Formula	Symmetry	Case	Functional	Remark	Result	measured
alumotantite (AlTaO4)	-	-	GGA-PBEsol	without LO-TO splitting	maximum zone-center phonon frequency (no LO-TO splitting) 852 cm-1	-
BaCaTi2O6	P4/mmm, #123	-	AM05	doubtful	hole effective mass m_h* harmonically averaged over directions 1.203 mₑ	-
AuSbTe2	R-3m, #166	-	MACE-MPA-0 (machine-learned potential)	-	formation energy per atom -0.09 eV/atom	-
Au4Li	R-3m, #166	(0001) in-plane biaxial strain of -1.5%	GGA-PBE	-	volume per atom 17.0 Å³ per atom	-
YNi2Si2	I4/mmm, #139	-	GGA-PBEsol	without LO-TO splitting	maximum zone-center phonon frequency (no LO-TO splitting) 400 cm-1	-
InGa3Se4	P3m1, #156	(0001) in-plane biaxial strain of +2%	r2SCAN+rVV10	-	average electron effective mass 0.11 mₑ	-
LiSc2Ga2	P4/mbm, #127	ε_biax = +2.4% in the (100) plane, all other strains zero	WC	doubtful: the k-mesh, or the interpolation on it, may be too coarse	electronic density of states near the Fermi level (within about 0.2 eV) 0.781 states/eV per atom	-
CsK2	P63/mmc, #194	-	PW91	-	volume per atom 72.1 Å³ per atom	volume = 87.50 Å³/atom (diffraction)
MgRuP2	R3m, #160	using the CdRuP2 cell parameters	GGA-PBEsol	doubtful: the average over energy may be far from the value at the Fermi level itself, and can even change the other way	electronic density of states near the Fermi level (within about 0.2 eV) 0.864 states/eV per atom	-
Al5P4As	I-4m2, #119	-	GGA-PBE	-	theoretical density 2.594 g/cm³; average nearest-neighbor distance 2.397 Å; a-axis lattice constant 3.925 Å; c-axis length 27.74 Å; mean distance between the aluminum site and the 4 closest atoms 2.403 Å	-
K2BiCPO7	P21/m, #11	[100] axis strained uniaxially by +3%	optB88-vdW	doubtful	average electron effective mass 1.09 mₑ	-
PbCdTe2	P-6m2, #187	at a pressure of 4.5 GPa	revTPSS	-	theoretical VBM–CBM gap 0.00 eV	-
Ga4In2N3Sb3	Cm	-	GGA-PBEsol	-	theoretical VBM–CBM gap 0.00 eV	-
cubic BaTiO3	Pm-3m, #221	-	vdW-DF-cx	-	minimum optical phonon frequency ω_min at the Γ point (imaginary modes negative) -175.2 cm-1	-
InGaO3	Cm, #8	[010] axis strained uniaxially by -3%	GGA-PBEsol	-	elastic strain energy 7.975 meV per atom; uniaxial stress (tension positive) -7.010 GPa	-
Sc3B5N8	P3m1, #156	-	PBE+D3(BJ)	-	electronic density of states near the Fermi level (within about 0.4 eV) 0.307 states/eV per atom	-